We ran r2SCAN on Ga3Pd4Sc [R3] and found that its bulk modulus is 147 GPa. We ran r2SCAN on Sc2CaO3 [P-3m1] and found that its bulk modulus is 163 GPa. When V3Mg5O8 [Amm2] is calculated with r2SCAN+U, the bulk modulus is 174 GPa. When RhPdZn2 [P4/mmm] is calculated with r2SCAN, the bulk modulus is 180 GPa. When TcHfSb [F-43m] is calculated with r2SCAN, the bulk modulus is 143 GPa. We ran r2SCAN on ZrGaSc2BeN5 [P3m1] and found that its bulk modulus is 206 GPa. When defect chalcopyrite ZnGa2Se4 [I-4] is calculated with r2SCAN, the bulk modulus is 44 GPa. Measurements on ZnGa2Se4 (defect stannite, I-42m) find a bulk modulus of 47 GPa (powder, 300 K, high-pressure X-ray diffraction). We ran r2SCAN on Sn3NiCo3Zr3 [P3m1] and found that its bulk modulus is 133 GPa. When Fe2CoBe7Al2 [R-3m] is calculated with r2SCAN, the bulk modulus is 147 GPa. We ran r2SCAN+U on β′-MoO3 [P21/c] and found that its bulk modulus is 35 GPa. When Ir2Ce [Fd-3m] (non-spin-polarized) is calculated with r2SCAN, the bulk modulus is 211 GPa. We ran r2SCAN+rVV10 on BiBaLi [P63/mmc] and found that its bulk modulus is 30 GPa. We ran r2SCAN on Li3Be2PO4F4 [R3] and found that its bulk modulus is 75 GPa. When Cr3CaRb3CsBr6Cl6 [R-3] is calculated with r2SCAN+rVV10, the bulk modulus is 33 GPa. We ran r2SCAN+U on Rh4Ga2FeMnO12 [Pmm2] and found that its bulk modulus is 218 GPa. When Au2SrS2 [I41/amd] is calculated with r2SCAN, the bulk modulus is 42 GPa.